With SevenNet-0 (machine-learned potential), we obtain for rhombohedral ordered NiGe0.25Si0.75 in R3 an energy of formation of -0.39 eV per atom. With r2SCAN, we obtain for tetragonal WGeO4 in P4/mmm (remark: doubtful: it includes the strain energy of another functional's geometry) an energy of formation of -1.53 eV per atom. With BLYP, we obtain for hexagonal GaAs in P63/mmc a bulk modulus of 51 GPa. When GaAs (F-43m) is measured, the bulk modulus is 74.8 GPa. With PBEsol, we obtain for PtCu2 in Pnnm (on the lattice of PtGe2) a mean distance to the nearest neighbour of 2.497 Å and a mean distance from the Cu site to its 4 nearest neighbours of 2.526 Å. Calculations on monoclinic InBAlAs3 in Cm with r2SCAN yield a mean distance from the B site to its 4 nearest neighbours of 2.161 Å. With optB88-vdW, we obtain for B2 ScAg a density of states within about 0.2 eV of the Fermi level of 0.842 states/eV per atom and a mean Fermi velocity of 4.326 10⁵ m/s. With PBE, we obtain for cubic Sr2MgIrO6 in Fm-3m (-3.6% biaxial strain in (001), no Poisson relaxation) (remark: not the ground state; doubtful) an energy relative to the unstrained cell of 35.04 meV/atom. Calculations on trigonal ordered Mg0.25Cd0.75O in P3m1 with HSE06@PBE yield a calculated smallest direct gap of 1.400 eV.